First-principles data

Q: What does LDA give for BaGeZn (space group No. 194) (under biaxial strain of +2.4% in the (0001) plane) (remark: without LO-TO splitting)?
A: The highest-frequency Γ mode without LO–TO splitting is 193 cm^-1.

Task: estimate the HSE06 result for HfNV2 (space group No. 129) (remark: without LO-TO splitting).
Answer: highest-frequency Γ mode without LO–TO splitting 532 cm^-1

Q: What does r2SCAN give for Al3CuTi2 (space group No. 166) (under biaxial strain of +1.5% in the (11-20) plane) (remark: without LO-TO splitting)?
A: The highest-frequency Γ mode without LO–TO splitting is 524 cm^-1.

Task: estimate the PBEsol result for ordered Ba0.5Ca0.5Eu2 (space group No. 123) (remark: without LO-TO splitting).
Answer: highest-frequency Γ mode without LO–TO splitting 127 cm^-1

Task: estimate the LDA result for HfO4Zn2 (space group No. 65) (remark: without LO-TO splitting).
Answer: highest-frequency Γ mode without LO–TO splitting 702 cm^-1

Task: estimate the rVV10 result for Cu2SnSiO6 (space group Pmm2) (on the lattice of Cu2SnGeO6) (remark: without LO-TO splitting).
Answer: highest-frequency Γ mode without LO–TO splitting 854 cm^-1

Q: What does PBEsol give for akimotoite (MgO3Si) (sheared by +6.75% between the [11-20] and [0001] axes) (remark: without LO-TO splitting)?
A: The highest-frequency Γ mode without LO–TO splitting is 810 cm^-1.
Measurements on unstrained MgO3Si (R-3) find a highest zone-centre phonon of 802 cm⁻¹ (powder, 293 K, Raman spectroscopy).

Q: What does SevenNet-0 (machine-learned potential) give for Ba2O6TlV (space group No. 87) (remark: without LO-TO splitting)?
A: The highest-frequency Γ mode without LO–TO splitting is 744 cm^-1.

Q: What does r2SCAN give for Co4Cu3Ti (space group No. 139) (remark: doubtful; without LO-TO splitting)?
A: The highest-frequency Γ mode without LO–TO splitting is 307 cm^-1.

Q: What does PET-OMat-S (machine-learned potential) give for eta-AuSn4 (space group No. 68) (uniaxially strained by +1.6% along [001]) (remark: without LO-TO splitting)?
A: The highest-frequency Γ mode without LO–TO splitting is 128 cm^-1.

Task: estimate the PET-OMat-S (machine-learned potential) result for Co2Fe3 (space group No. 12) (under biaxial strain of -2.4% in the (001) plane) (remark: without LO-TO splitting).
Answer: highest-frequency Γ mode without LO–TO splitting 311 cm^-1

Task: estimate the PBEsol result for Ac2O3 (space group No. 164) (pressure: 8 GPa) (remark: without LO-TO splitting).
Answer: highest-frequency Γ mode without LO–TO splitting 436 cm^-1

Q: What does PET-OMat-S (machine-learned potential) give for Pb4MgS3Se2 (space group I4mm) (on the lattice of Pb4CdS3Se2) (remark: without LO-TO splitting)?
A: The highest-frequency Γ mode without LO–TO splitting is 265 cm^-1.

Task: estimate the LDA result for L12 NbRu3 (uniaxially strained by -1% along [001]) (remark: without LO-TO splitting).
Answer: highest-frequency Γ mode without LO–TO splitting 216 cm^-1

Q: What does PBEsol give for GePd3Si4 (space group No. 146) (remark: without LO-TO splitting)?
A: The highest-frequency Γ mode without LO–TO splitting is 287 cm^-1.

Task: estimate the LDA result for NbS (space group P-6m2) (remark: without LO-TO splitting).
Answer: highest-frequency Γ mode without LO–TO splitting 382 cm^-1